| formula | symmetry | system | experiment | method | remark | result |
|---|---|---|---|---|---|---|
| WNbS4 | P-6m2 | - | - | LDA | doubtful: it includes the strain energy of another functional's geometry | formation energy -1.1 eV per atom |
| ordered Mg2.5Cd0.5Zn2Sn | I4/mmm | +0.8% biaxial strain in the (001) plane | - | r2SCAN | - | density of states within about 0.4 eV of the Fermi level 0.323 states/eV per atom |
| ScBiSe3 | P2_1/m | - | - | PET-OMAD-S (machine-learned potential) | without LO-TO splitting | highest zone-center phonon frequency 267 cm⁻¹ |
| Hg7Se5Te2 | R-3m | - | - | r2SCAN | without LO-TO splitting | highest zone-center phonon frequency 135 cm⁻¹ |
| Mo3In | Pm-3n | - | - | SG4 | - | formation energy 0.1 eV per atom |
| ordered LiIn0.5Al0.5Se1.5S0.5 | P1 | - | - | r2SCAN | - | mean electron effective mass 0.32 electron masses |
| WSn | I4/mmm | - | - | PBEsol | - | volume 20 Å³ per atom |
| RuAl | P4mm | - | RuAl (Pm-3m): band gap 0 eV (metallic, no gap) | HSEsol+SOC | - | calculated band gap 0.0 eV |
| BeZn3Hg2S5Se | Cm | - | - | r2SCAN | without LO-TO splitting | highest zone-center phonon frequency 498 cm⁻¹ |
| Pd3Pt3Ag2 | P2/m | - | - | HSE06 | - | volume 15 Å³ per atom |
| ordered Zn2PtIn0.5Al0.5 | P-6m2 | - | - | PBEsol | - | elastic constant C33 173.2 GPa; elastic constant C44 22.46 GPa; Poisson's ratio (Hill average) 0.391; longitudinal speed of sound in a polycrystal 4.040 km/s; transverse speed of sound in a polycrystal 1.707 km/s; elastic Debye temperature 226.6 K |
| gray tin (Sn) | - | -0.8% uniaxial strain along [001] | unstrained Sn (Fd-3m): volume 34.19 Å³/atom (diffraction) | PBEsol | - | volume 35 Å³ per atom |
| 15R-ZnS | R3m | +0.8% biaxial strain in the (0001) plane | unstrained ZnS (F-43m): static permittivity 8.9 (300 K, oscillator fit to infrared reflectivity) | PBEsol | - | static dielectric constant 9 |
| ZrTiZn | P4/mmm | - | - | r2SCAN | - | density 6.207 g/cm³; mean distance to the nearest neighbour 2.837 Å; lattice constant a 3.165 Å; lattice constant c 10.92 Å; mean distance from the Zn site to its first shell of neighbours 2.903 Å |
| Na3LuF6 | R3 | - | - | PBEsol | - | mean electron effective mass 0.57 electron masses |
| Cu2ZnZrSe4 | I-42m | +3% shear strain between [001] and [100] | - | r2SCAN | - | mean distance to the nearest neighbour 2.442 Å; shortest distance from Zr to its first shell of neighbours 2.556 Å; longest distance from Zr to its first shell of neighbours 2.566 Å |
| ScAs3Te6 | R3m | - | - | rVV10 | - | hole mass (harmonic mean over directions) 0.217 m_e; shear modulus (Hill average) 22.38 GPa; Young's modulus (Hill average) 56.27 GPa; elastic constant C11 79.46 GPa; elastic constant C12 23.22 GPa |
| TiNbRu3Ga | Amm2 | - | - | r2SCAN | - | formation energy -0.6 eV per atom |
| ordered K0.5Na0.5ZnSb | P-3m1 | - | - | PET-OMAD-S+D3(BJ) (machine-learned potential) | without LO-TO splitting | highest zone-center phonon frequency 224 cm⁻¹ |
| SeO2 | P2_12_12_1 | - | SeO2 (P42/mbc): formation enthalpy -230.1 kJ/mol (298 K) | r2SCAN | doubtful: it includes the strain energy of another functional's geometry | formation energy -0.7 eV per atom |
| ordered Ti0.5Hf0.5Ga0.5Al0.5 | Pmmm | - | - | r2SCAN | without LO-TO splitting | highest zone-center phonon frequency 314 cm⁻¹ |
| Fr4ZnSb2 | R-3m | - | - | B1WC | - | calculated smallest direct gap 1.561 eV |
| Ga6AlP3Sb4 | R3m | - | - | PET-OMAD-S (machine-learned potential) | without LO-TO splitting | highest zone-center phonon frequency 349 cm⁻¹ |
| FrK2F3 | P-3m1 | - | - | HSE06 | - | elastic constant C33 41.58 GPa; elastic constant C44 16.25 GPa; Poisson's ratio (Hill average) 0.274; longitudinal speed of sound in a polycrystal 3.236 km/s; transverse speed of sound in a polycrystal 1.806 km/s; elastic Debye temperature 211.5 K |
| ScZrSnC | P6_3mc | - | - | PBEsol | - | formation energy -0.8 eV per atom |
| MnScAlS2Se2 | P1 | - | - | PET-OMat-S (machine-learned potential) | - | formation energy -1.0 eV per atom |
| ZrGeO4 | Cmmm | -0.75% uniaxial strain along [100] | unstrained ZrGeO4 (I41/a): volume 10.41 Å³/atom (diffraction) | SevenNet-l3i5 (machine-learned potential) | - | volume 11 Å³ per atom |
| ordered Cd0.75Zn0.25Te0.25S0.75 | Pmm2 | - | - | PBEsol | - | shear modulus (Hill average) 19.17 GPa; Young's modulus (Hill average) 51.83 GPa; highest zone-centre vibration of the computed cell 287.6 cm⁻¹; energy of mixing from Cd3ZnS4 and Cd3ZnTe4 in the Pmm2 structure 21.70 meV/atom; Poisson's ratio (Hill average) 0.352; longitudinal speed of sound in a polycrystal 4.046 km/s |
| Ru3LiSi2 | P4/mmm | - | - | PET-MAD-S 1.6 (machine-learned potential) | without LO-TO splitting | highest zone-center phonon frequency 477 cm⁻¹ |
| GaAl2P2As | I-4m2 | +3% uniaxial strain along [110] | - | r2SCAN | - | lowest optical phonon at the zone centre (negative if imaginary) 101.2 cm⁻¹; mean lattice thermal conductivity at 300 K 45.72 W/(m K); lattice thermal conductivity across the c axis at 300 K 52.88 W/(m K); mean lattice thermal conductivity at 300 K with a single isotope of each element 46.97 W/(m K) |
| Cu2Bi2O2SSe | P4mm | +2.4% uniaxial strain along [001], other dimensions held | - | HSE06+D3(BJ) | - | lowest optical phonon at the zone centre (negative if imaginary) 51.55 cm⁻¹ |
| BAl3P2As2 | Pmm2 | - | - | PBEsol | - | hole mass (harmonic mean over directions) 0.292 m_e; shear modulus (Hill average) 49.70 GPa; Young's modulus (Hill average) 125.9 GPa; Poisson's ratio (Hill average) 0.267; Vickers hardness (empirical estimate) 7.505 GPa |